{"formula": "K₅AgO₂Po", "sg": "P4/mmm", "xc": "LMBJ", "electron effective mass m* [m0]": 0.65}
{"formula": "OsHBr6", "sg": "C2/m", "xc": "TASK", "net magnetic moment μ [Bohr magnetons per atom]": 0.00}
{"formula": "Ba3GeS2O3", "sg": "R3m", "xc": "WC", "remark": "doubtful: it includes the strain energy of another functional's geometry", "E_f [eV atom⁻¹]": -2.09}
{"formula": "Cd₃Zn₂SeTe₄", "sg": "I4̄m2", "xc": "PBEsol+U", "hole effective mass mh* harmonically averaged over directions [m0]": 0.150}
{"formula": "BaSe3", "sg": "P-421m", "case": "+2.4% uniaxial strain along [100]", "xc": "DFT-HSE06", "computed VBM–CBM gap [eV]": 1.81, "measured": "unstrained BaSe3 (P-421m): band gap = 1.6 eV (powder, optical absorption edge)"}
{"formula": "RbYIn₂F₆", "sg": "R3", "xc": "DFT (LDA)", "remark": "doubtful: it includes the strain energy of another functional's geometry", "E_f [eV atom⁻¹]": -2.94}
{"formula": "TiPtSi", "sg": "F4̄3m", "case": "external pressure of 6 GPa", "xc": "DFT-r2SCAN", "remark": "without LO-TO splitting", "highest phonon wavenumber at q = 0 (without LO–TO splitting) [1/cm]": 312}
{"formula": "GaAl₂NP₂", "sg": "P3m1", "xc": "PET-OMAD-S (machine-learned potential)", "mean atomic volume [A^3/atom]": 16.8}